crystal & symmetry & system & method & result & experiment \\
\hline
BaSrGe2O6 & P4/mmm & - & PBE+D3(BJ) & calculated band-gap energy 0.0 eV & - \\
NbSi4C5 & R3m, no. 160 & - & PET-OMat-S (machine-learned potential) & atomic volume 11 Å³ per atom & - \\
orthorhombic Ca2Si & - & [100], [010] shear strain component = +3.6% & PBEsol & average nearest-neighbor distance ⟨dNN⟩ 2.987 Å; distance from calcium to the closest atom in its first coordination shell 2.938 Å; distance from Ca to its farthest first-shell neighbor 3.263 Å & - \\
Ba3In2O5Cl2 & I4/mmm & - & PW91 & atomic volume 20 Å³ per atom & volume 18.64 Å³/atom (diffraction) \\